Q: What does HSE06 give for B1 SrSe?
A: The theoretical least direct gap is 3.70 eV.
As measured, it has a smallest direct gap of 4.47 eV (single crystal, optical spectra).

Task: estimate the r2SCAN result for the (100) surface of MgO in Fm-3m.
Answer: surface energy 1.09 J/m²
Experiment gives it a surface energy of 1.2 J/m² ((100) face, fracture energy, fracture experiments).